First-principles data

Experimentally, Cs3Sb2Br9 (P-3m1) has a volume of 37.80 Å³/atom (diffraction). When caesium antimony bromide (Cs₃Sb₂Br₉) [No. 164] is calculated with r²SCAN+rVV10, the volume is 36.7 Å³/atom.
We ran r²SCAN on Na₂ThP₂ [No. 164] and found that its volume is 24.6 Å³/atom.
When ordered AgBr₀.₅Cl₀.₅ [No. 166] is calculated with r²SCAN+rVV10, the volume is 22.2 Å³/atom.
When La2MgGa2 [P4/mbm] is calculated with GGA-PBEsol, the volume is 25.9 Å³/atom.
In experiments on NdCuO2 (R-3m), the volume is 16.99 Å³/atom (diffraction). When NdCuO₂ [No. 194] is calculated with r²SCAN, the volume is 17.2 Å³/atom.
When lithium hexafluoroplumbate(IV) (Li₂PbF₆) [No. 148] is calculated with r²SCAN+rVV10, the volume is 12.0 Å³/atom.
When Hf₃NbC₂N₂ [No. 166] is calculated with r²SCAN, the volume is 11.8 Å³/atom.
When rhombohedral BiAlO₃ [No. 161] is calculated with HSE06, the volume is 11.1 Å³/atom.
We ran r²SCAN on TlGeBO₅ [No. 15] and found that its volume is 9.9 Å³/atom.
When TiNb6S8 [P2/m] is calculated with r²SCAN, the volume is 16.5 Å³/atom.
When FeRuP [No. 62] is calculated with r²SCAN, the volume is 11.8 Å³/atom.
In experiments on ErNiSi2 (Cmcm), the volume is 15.99 Å³/atom (295 K, diffraction). We ran r²SCAN on ErNiSi₂ [No. 63] and found that its volume is 15.8 Å³/atom.